## ordered PtGe$_{0.5}$Si$_{0.5}$ (space group Pmn2$_1$), +0.75% uniaxial deformation along [010]
GGA-PBEsol results
electronic DOS in a window of about ±0.2 eV centered on the Fermi energy: 0.232 states/eV per atom
energy relative to the unstrained structure: 0.379 meV per atom
stress along the uniaxial loading direction (positive for tension): 0.939 GPa

## Mn$_2$Sr$_2$O$_5$ (space group Pbam), (010) plane strained biaxially by +1.5%
GGA-PBEsol results
remark: not the ground state
largest on-site spin moment: 3.448 μ_B
energy relative to the unstrained structure: 3.659 meV per atom
⟨σ$_∥$⟩ (tension positive): 3.183 GPa
experiment: Mn2Sr2O5 (Pbam): ordered moment 3.44 μB (for Mn, at 20 K, by neutron diffraction, on a powder)

## spinel tin nitride
WC results
volume per atom: 13.7 A^3/atom

## Zr$_2$HfO$_6$ (space group C2), -1.2% uniaxial deformation along [100]
GGA-PBEsol results
volume per atom: 24.8 A^3/atom

## Cs3BiSbBr9 (space group P3m1), +2.25% shear strain between [11-20] and [1-100]
GGA-PBEsol results
direction-averaged hole mass m$_h$ (harmonic mean): 1.024 mₑ
energy relative to the unstrained structure: 0.319 meV per atom
τ$_{shear}$: 0.123 GPa

## cubic perovskite TaSrO$_3$
GGA-PBEsol results
volume per atom: 13.0 A^3/atom

## lithium niobite (LiNbO$_2$) (space group P6$_3$/mmc)
GGA-PBEsol results
unit-cell parameter a: 2.891 Å
lattice parameter c: 10.39 Å
theoretical density: 5.821 g cm⁻³
average nearest-neighbor distance ⟨d$_{NN}$⟩: 2.110 Å
minimum first-shell coordination distance d$_{min}$ of Nb: 2.125 Å
longest Nb–neighbour distance in the first coordination sphere: 2.125 Å
experiment: a = 2.906, c = 10.447 Å (hexagonal, X-ray powder diffraction)

## GaIn$_2$ScO$_6$ (space group R3)
GGA-PBE results
remark: doubtful
direction-averaged hole mass m$_h$ (harmonic mean): 1.746 mₑ